Mg2NiBr6 (space group C2/m) by LDA+U → maximum atom-resolved spin moment 1.605 Bohr magnetons
ZnInAsTe (space group R3m), Bi_Te, site fraction 1/7 by HSEsol → maximum atom-resolved spin moment 0.141 Bohr magnetons
PrAsO4 (space group I41/a) by DFT (r2SCAN) → maximum atom-resolved spin moment 1.843 Bohr magnetons
Ba3VO6 (space group Cmc21) by DFT (LDA) → maximum atom-resolved spin moment 0.469 Bohr magnetons
MoRuIrO6 (space group P3m1) by hybrid DFT (HSE06) → maximum atom-resolved spin moment 1.790 Bohr magnetons
NaMnBi (space group P4/nmm) by DFT (LDA) → maximum atom-resolved spin moment 3.506 Bohr magnetons [observed: ordered moment 4.58 μB (PbFCl type, for Mn, extrapolated to 0 K)]
H2MnOCl2(100) surface (space group Pnma), 13.3 Å thin film by PBEsol+U → maximum atom-resolved spin moment 4.705 Bohr magnetons
Cr2CoB2(101) surface (space group P4/mbm), 9.1 Å thin film by DFT (r2SCAN) (remark: doubtful) → maximum atom-resolved spin moment 3.087 Bohr magnetons
Cr2GaN(11-20) surface (space group R3m), 4.2 Å thin film by DFT (r2SCAN) (remark: doubtful: differences from other cells or methods may come from unequal k-meshes, smearings or other settings) → maximum atom-resolved spin moment 2.976 Bohr magnetons
FeSeO4 (space group Pmn21), (100) surface, 11.9 Å film by hybrid DFT (HSE06) (remark: not the ground state) → maximum atom-resolved spin moment 3.584 Bohr magnetons
rock-salt NdP by BLYP+U → maximum atom-resolved spin moment 2.849 Bohr magnetons [observed: ordered moment 1.8 μB (cubic, for Nd, 4.2 K)]
Pu4SO3F4 (space group I-42m) by DFT-PBEsol (remark: doubtful: the result may have an error that comes from the set-up or the analysis) → maximum atom-resolved spin moment 4.263 Bohr magnetons
HNiOF (space group R3m) by DFT-PBEsol → maximum atom-resolved spin moment 1.600 Bohr magnetons
TbTlSe2(11-20) surface (space group R-3m), 4.1 Å thin film by hybrid DFT (HSE06) → maximum atom-resolved spin moment 5.924 Bohr magnetons
Mn2Cr3AlSe8 (space group R-3m) by MS-PBEl → maximum atom-resolved spin moment 4.370 Bohr magnetons
lacunar spinel V4GeSe8 (space group F-43m), (001) surface, 5.0 Å film by HISS → maximum atom-resolved spin moment 2.013 Bohr magnetons
TiMnIrSn (space group F-43m), (110) surface, 6.5 Å film by r2SCAN+rVV10 (remark: doubtful) → maximum atom-resolved spin moment 4.306 Bohr magnetons
CuCrO2 (space group Cmcm) by MS1 → maximum atom-resolved spin moment 2.784 Bohr magnetons [observed: CuCrO2 (R-3m): ordered moment 2.8 μB (single crystal, for Cr, 5 K, neutron diffraction)]
In8Al15GeP24 (space group R3) by SOGGA (remark: doubtful) → maximum atom-resolved spin moment 0.033 Bohr magnetons
CeTeCl (space group P4/nmm), (001) surface, 8.1 Å film by hybrid DFT (HSE06) → maximum atom-resolved spin moment 0.992 Bohr magnetons
MgMn2F6(0001) surface (space group R-3), 10.1 Å thin film by HSE12 → maximum atom-resolved spin moment 4.483 Bohr magnetons
SrPuO4 (space group R-3m), (11-20) surface, 7.8 Å film by DFT (r2SCAN) → maximum atom-resolved spin moment 3.216 Bohr magnetons
InCrO2 (space group R-3m), (11-20) surface, 9.0 Å film by hybrid DFT (HSE06) → maximum atom-resolved spin moment 2.623 Bohr magnetons
Fr2AgInCl6 (space group Fm-3m), Mg_In, site fraction 1/4 by r2SCAN+rVV10 → maximum atom-resolved spin moment 0.112 Bohr magnetons
K2SrCr2O8 (space group R-3m), Vac_O⁰ (2-fold site), 52 atoms per supercell by DFT-PBEsol (remark: doubtful: differences from other cells or methods may come from unequal k-meshes, smearings or other settings) → maximum atom-resolved spin moment 1.173 Bohr magnetons
SrNi2ZnF8 (space group Cmmm) by hybrid DFT (HSE06) → maximum atom-resolved spin moment 1.805 Bohr magnetons
CoO8Cl2 (space group R-3) by mBEEF → maximum atom-resolved spin moment 2.692 Bohr magnetons
Sr2Mn2SnO8 (space group C2/m), (110) surface, 5.2 Å film by hybrid DFT (HSE06) (remark: doubtful: the result may have an error that comes from the set-up or the analysis) → maximum atom-resolved spin moment 2.532 Bohr magnetons
V2CrGaO6 (space group R3) by AK13 → maximum atom-resolved spin moment 2.827 Bohr magnetons
monoclinic FeNbO4 (space group P2/c), Nb_i⁰, 24 atoms per supercell by DFT (r2SCAN) (remark: doubtful) → maximum atom-resolved spin moment 3.712 Bohr magnetons
ReCl2Br2 (space group Immm) by r2SCAN+rVV10 → maximum atom-resolved spin moment 1.198 Bohr magnetons
CdCo2F6(10-10) surface (space group P-31m), 9.0 Å thin film by DFT (r2SCAN) → maximum atom-resolved spin moment 2.690 Bohr magnetons